{"compound": "CdSnBr₆", "system": "nanosheet, at the lattice parameters of ZnSnBr₆", "method": "PBE+D3(BJ)", "E_vac − E_VBM [eV]": 6.7}
{"compound": "SnC₂O₆", "space_group": "C2", "method": "LDA", "m_e* [m_0]": 0.69}
{"compound": "SiGe", "space_group": "Imm2", "system": "+0.8% [100] uniaxial strain", "method": "GFN1-xTB (tight binding)", "remark": "doubtful: the gap is so narrow that the bands may be inverted", "m_e* [m_0]": 0.34}
{"compound": "MgSnCSe", "space_group": "R3m", "method": "HSE06", "theoretical E_g (direct) [eV]": 0.187}
{"compound": "GeSi3O8", "space_group": "C2", "method": "PBE+D3(BJ)", "m_h* (harmonic average over directions) [m_0]": 2.381}
{"compound": "WMo₃S₈", "space_group": "Imm2", "system": "-1.2% equibiaxial strain in (010)", "method": "MACE-MPA-0+D3(BJ) (machine-learned potential)", "cell volume per atom [Å3/atom]": 18}
{"compound": "iridium ditelluride (IrTe₂)", "space_group": "P3̄m1", "system": "-0.75% equibiaxial strain in (112̄0)", "method": "PBE+D3(BJ)", "density of states within about 0.2 eV of the Fermi energy [states/eV per atom]": 0.563, "mean Fermi velocity ⟨v_F⟩ [10⁵ m/s]": 6.119, "strain energy [meV per atom]": 0.913, "⟨σ_∥⟩ (tension positive) [GPa]": -0.844}
{"compound": "HgZn3S2Te2", "space_group": "P3m1", "system": "-1% biaxial strain in the (0001) plane", "method": "PBEsol", "strain energy [meV per atom]": 1.703, "⟨σ_∥⟩ (tension positive) [GPa]": -1.007}
{"compound": "GaAlO₃", "space_group": "R3̄c", "method": "PBE", "m_e* [m_0]": 0.30}
{"compound": "AlGaSbAs", "space_group": "Cm", "method": "PBEsol", "minimum optical phonon frequency ω_min at the Γ point (imaginary modes negative) [cm⁻¹]": 49.57}
{"compound": "Hf₂ZrNbO₈", "space_group": "Pmm2", "system": "-2% equibiaxial strain in (001)", "method": "PBEsol", "lattice parameter a [Å]": 3.484, "b-axis lattice constant [Å]": 3.485, "c-axis length [Å]": 10.30, "ρ [g/cm3]": 8.884, "mean nearest-neighbour distance [Å]": 2.037, "minimum distance from O to its nearest neighbors [Å]": 2.017}
{"compound": "ScGa₂AlN₄", "space_group": "P3m1", "system": "at p = 8 GPa", "method": "PBE", "cell volume per atom [Å3/atom]": 12}
{"compound": "Li₂CuClBr₂", "space_group": "P3m1", "method": "GW (G0W0@PBE)", "theoretical E_g (direct) [eV]": 3.569}
{"compound": "Co2ZnAs", "space_group": "Fm-3m", "method": "PBE", "density of states within about 0.2 eV of the Fermi energy [states/eV per atom]": 0.483, "mean Fermi velocity ⟨v_F⟩ [10⁵ m/s]": 4.087, "DOS spin polarization near E_F [%]": 25.32, "maximum local spin moment [Bohr magnetons]": 0.725}
{"compound": "titanium(IV) sulfide (TiS₂)", "space_group": "P3̄m1", "system": "+2.4% equibiaxial strain in (0001)", "method": "r2SCAN+rVV10", "minimum optical phonon frequency ω_min at the Γ point (imaginary modes negative) [cm⁻¹]": 133.0}
{"compound": "HfZrSe₄", "space_group": "R3̄m", "method": "PET-MAD-S 1.6 (machine-learned potential)", "E_form [eV atom⁻¹]": -1.2}
{"compound": "Zn3SeTe2", "space_group": "P3m1", "method": "Stillinger-Weber (force field)", "minimum optical phonon frequency ω_min at the Γ point (imaginary modes negative) [cm⁻¹]": 54.86}
{"compound": "SrYCo₄C₄", "space_group": "F222", "method": "PBEsol", "lattice parameter a [Å]": 5.802, "b-axis lattice constant [Å]": 8.634, "c-axis length [Å]": 8.957, "ρ [g/cm3]": 6.814, "mean nearest-neighbour distance [Å]": 2.053, "minimum distance from C to its nearest neighbors [Å]": 1.873}
{"compound": "Si", "space_group": "I-43m", "system": "+2.4% uniaxial strain along [001]", "lab value": "unstrained Si (Fd-3m): volume 20.02 Å³/atom (300 K, diffraction)", "method": "GFN1-xTB (tight binding)", "cell volume per atom [Å3/atom]": 24}
{"compound": "AlBP₂", "space_group": "P3m1", "method": "r2SCAN+D3(BJ)", "cell volume per atom [Å3/atom]": 16}
{"compound": "BeGeS₃", "space_group": "R3m", "method": "PBE+D3(BJ)", "m_e* [m_0]": 0.35}
{"compound": "YIn₂GaN₄", "space_group": "Pmm2", "method": "optB86b-vdW", "remark": "doubtful", "density of states within about 0.2 eV of the Fermi energy [states/eV per atom]": 0.067}
{"compound": "GeGa₂Sb₂Te₇", "space_group": "P3̄m1", "method": "LDA", "remark": "doubtful", "density of states within about 0.4 eV of the Fermi energy [states/eV per atom]": 0.308}
{"compound": "Ga4Al2P5As", "space_group": "Pmm2", "method": "PBEsol", "longest Ga–neighbour distance in the first coordination sphere [Å]": 2.424}
{"compound": "rutile stannic oxide", "lab value": "band gap 3.5 eV (approximate)", "method": "GW (G0W0@PBE)", "theoretical E_gap [eV]": 2.4}
{"compound": "Sc₂Ge₂Te₅", "space_group": "P3̄m1", "system": "+2.4% equibiaxial strain in (0001)", "method": "rev-vdW-DF2", "theoretical E_gap [eV]": 0.7}
{"compound": "MgCdSn₂O₆", "space_group": "R3", "system": "+3.6% shear, axes [112̄0] and [0001]", "method": "PBE", "theoretical E_gap [eV]": 1.6}
{"compound": "β-cobalt metal", "system": "opposite spins on successive (111) layers", "lab value": "Co (fcc, Fm-3m): saturation moment per atom 1.7 μB (approximate value)", "method": "WC", "magnetic moment [μ_B/atom]": 0.0}
{"compound": "KCd₄P₃", "space_group": "R3̄m", "system": "+3% equibiaxial strain in (0001)", "method": "r2SCAN", "minimum optical phonon frequency ω_min at the Γ point (imaginary modes negative) [cm⁻¹]": 36.65}
{"compound": "tungsten disulphide (WS₂)", "space_group": "P6₃/mmc", "lab value": "volume 17.68 Å³/atom (diffraction)", "method": "PBE+D3(BJ)", "cell volume per atom [Å3/atom]": 17}
{"compound": "Mo₂SSe₃", "system": "nanosheet, +4% uniaxial strain along the shortest lattice vector", "method": "HSE06", "remark": "doubtful", "electron affinity (EA) [eV]": 4.0}
{"compound": "KTaO3", "space_group": "Pm-3m", "lab value": "volume 12.69 Å³/atom (298 K, diffraction)", "method": "PBEsol", "cell volume per atom [Å3/atom]": 13}